When the (001) surface of MgO (Fm-3m) is measured, the surface energy is 1.2 J/m² ((001) face, extrapolated to 0 K). We ran MACE-MPA-0 (machine-learned potential) on the (001) surface of MgO (space group Fm-3m) (8.4 Å film) and found that its surface energy per unit area is 0.74 J m-2.
We ran MACE-MPA-0+D3(BJ) (machine-learned potential) on a neutral Pb-site vacancy (site 1 of 2) in orthorhombic Pb3ZrTi2O9 (space group Pmm2, no. 25) (30 atoms per supercell, pure elements as reference) and found that its energy of formation is 3.94 eV.
Experiment gives the (111) surface of Pd (Fm-3m) a work function of 5.55 eV ((111) face). We ran PBE on fcc palladium(111) (17.9 Å thick) and found that its E_vac − E_F is 5.12 eV.
We ran PBE on trigonal PdAuSn2(11-20) (space group P-3m1, no. 164) (4.2 Å thick) and found that its E_vac − E_F is 4.21 eV.